Calculated properties

TiZrO$_4$ (Cmmm), at p = 5 GPa / rigid-ion Morse (force field) / bulk modulus K: 270 GPa [experiment: TiZrO4 (columbite-type (alpha-PbO2), disordered cations, Pbcn): bulk modulus 144 GPa (ceramic, 300 K, high-pressure x-ray diffraction)]
V$_2$WTi$_2$C$_5$ (R-3m) / MACE-MPA-0 (machine-learned potential) / bulk modulus K: 323 GPa
NbMoSi$_4$ (Cmmm) / GGA-PBEsol / bulk modulus K: 200 GPa
SiSn (P-6m2) / MACE-MPA-0 (machine-learned potential) / bulk modulus K: 57 GPa
SnSb2Se2Te2 (R-3m) / LDA / bulk modulus K: 58 GPa
SnSi$_7$ (P-43m), using the Si$_7$Ge cell parameters / GFN1-xTB (tight binding) / bulk modulus K: 100 GPa
zincblende SiGe / GFN1-xTB (tight binding) / bulk modulus K: 76 GPa
β′-MgAg / GGA-PBE / bulk modulus K: 65 GPa [experiment: bulk modulus 67.6 GPa (beta', single crystal, 150 K, from single-crystal elastic constants)]
GaAlNP (Pmm2) / GGA-PBE / bulk modulus K: 113 GPa
TiPt$_2$NiSi$_4$ (Pm) / PET-OMat-S (machine-learned potential) / bulk modulus K: 151 GPa
zinc silicon nitride (P3m1) / GGA-PBEsol / bulk modulus K: 182 GPa
RuCuAl$_4$ (P4/mmm) / PET-OMat-S (machine-learned potential) / bulk modulus K: 104 GPa
CaSrHf$_2$O$_6$ (Pmm2) / MACE-MPA-0 (machine-learned potential) / bulk modulus K: 138 GPa
CdZn$_5$Te$_6$ (C222) / LDA / bulk modulus K: 59 GPa
β-tin nitride (P6$_3$/m) / GGA-PBEsol / bulk modulus K: 115 GPa [experiment: Sn3N4 (γ, spinel, Fd-3m): bulk modulus 149 GPa (equation of state)]
niobium arsenide (I4$_1$md) / MACE-MPA-0+D3(BJ) (machine-learned potential) / bulk modulus K: 237 GPa [experiment: bulk modulus 179.6 GPa (tetragonal, powder, 300 K, high-pressure XRD)]
Ca$_3$Ag$_3$AsP$_2$ (P-62c) / GGA-PBEsol / bulk modulus K: 75 GPa
c-boron phosphide / PET-OMAD-S (machine-learned potential) / bulk modulus K: 160 GPa [experiment: bulk modulus 174 GPa (zinc blende, powder, 300 K, XRD in diamond anvil cell)]
CaMgAsBr (Pmm2) / GGA-PBEsol / bulk modulus K: 22 GPa
Hg$_3$SSe$_2$ (I-4m2) / Stillinger-Weber (force field) / bulk modulus K: 57 GPa
AlB2-type titanium diboride (P6/mmm) / r²SCAN / bulk modulus K: 262 GPa [experiment: bulk modulus 237 GPa]
L12 Ni$_3$Fe (Pm-3m) / PW91 / bulk modulus K: 195 GPa
KTlIn$_2$C$_2$ (P-6m2) / GGA-PBEsol / bulk modulus K: 52 GPa
Ta3NbN4 (P3m1) / MACE-MPA-0 (machine-learned potential) / bulk modulus K: 227 GPa